{"compound": "ThTeSe2", "space_group": "P21/m", "method": "r2SCAN+rVV10", "volume [Å³ per atom]": 31}
{"compound": "Sr2GeTcO6", "space_group": "Cmmm", "method": "r2SCAN+rVV10", "volume [Å³ per atom]": 12}
{"compound": "Al1 Ge2 Na1 O6", "space_group": "No. 81", "method": "DFT (r2SCAN)", "volume [Å³ per atom]": 15}
{"compound": "Cs1 I1 O4", "space_group": "No. 88", "method": "DFT (r2SCAN)", "volume [Å³ per atom]": 22, "measured": "Cs1 I1 O4 (Pnma): volume = 21.20 Å³/atom (diffraction)"}
{"compound": "Cu2 Y1", "space_group": "No. 74", "method": "DFT (PBE)", "volume [Å³ per atom]": 18, "measured": "volume = 18.07 Å³/atom (diffraction)"}
{"compound": "Ge1 Hf2 O6", "space_group": "No. 15", "method": "DFT (r2SCAN)", "volume [Å³ per atom]": 11}
{"compound": "pyrochlore Lu2Ti2O7", "space_group": "No. 227", "method": "r2SCANh", "volume [Å³ per atom]": 11}
{"compound": "B3O4F", "space_group": "Cmc21", "system": "no spin", "method": "r2SCAN+rVV10", "volume [Å³ per atom]": 12}
{"compound": "PbFCl-type BaIF", "method": "hybrid DFT (HSE06)", "volume [Å³ per atom]": 30, "measured": "volume = 28.74 Å³/atom (diffraction)"}
{"compound": "K3 S4 Sb1", "space_group": "No. 217", "method": "DFT (PBE)", "volume [Å³ per atom]": 30, "measured": "K3 S4 Sb1 (Cmc21): volume = 29.12 Å³/atom (diffraction)"}
{"compound": "MnO", "space_group": "Pmmn", "method": "r2SCAN+U", "volume [Å³ per atom]": 14, "measured": "MnO (Fm-3m): volume = 10.98 Å³/atom (diffraction)"}
{"compound": "CaHBr", "space_group": "P4/nmm", "method": "HSE06+D3", "volume [Å³ per atom]": 18, "measured": "volume = 19.62 Å³/atom (diffraction)"}
{"compound": "Bi1 Ir1 Se1", "space_group": "No. 29", "method": "r2SCAN+rVV10", "volume [Å³ per atom]": 21}
{"compound": "Ba1 Co2 O5 Y1", "space_group": "No. 129", "method": "hybrid DFT (HSE06)", "volume [Å³ per atom]": 13, "measured": "Ba1 Co2 O5 Y1 (P4/mmm): volume = 12.61 Å³/atom (diffraction)"}
{"compound": "As3 Li1 Zn4", "space_group": "No. 166", "method": "DFT (PBE)", "volume [Å³ per atom]": 20}
{"compound": "Al3 Li2 Pt2 Sn1", "space_group": "No. 160", "method": "DFT (r2SCAN)", "volume [Å³ per atom]": 15}